* In4AlP4Sb (space group Cm), neutral indium vacancy (V_In) (site 1 of 4), 30 atoms/cell: DFT-r2SCAN (remark: doubtful: the moment doesn't fit the electron count, so bands are partly filled on this k-mesh) calculated widest gap near the Fermi level 0.285 eV, calculated gap between filled and empty levels 0.000 eV
* CuAu-ordered CuInS2 (space group P-4m2), zinc at the indium position (Zn_In), 25% Zn substitution: DFT-HSE06 calculated widest gap near the Fermi level 1.400 eV, calculated gap between filled and empty levels 0.000 eV [experiment: undoped CuInS2 (I-42d): band gap = 1.56 eV (powder, optical transmission)]
* pyrite-type MgO2, bismuth at the magnesium position (Bi_Mg), substitution level 1/16: RS-DDH (remark: doubtful: a hybrid seldom loses a moment, so this one has probably kept a false state from its start) calculated widest gap near the Fermi level 3.987 eV, calculated gap between filled and empty levels 0.000 eV, net spin moment of the cell 0.000 μB, largest spin moment on one atom 0.000 μB [experiment: MgO2 (Pa-3): optical gap = 4.41 eV (nanostructure, UV-Vis absorption)]
* Ba2LuInSe5 (space group P21): N12 calculated widest gap near the Fermi level 1.208 eV, calculated gap between filled and empty levels 1.208 eV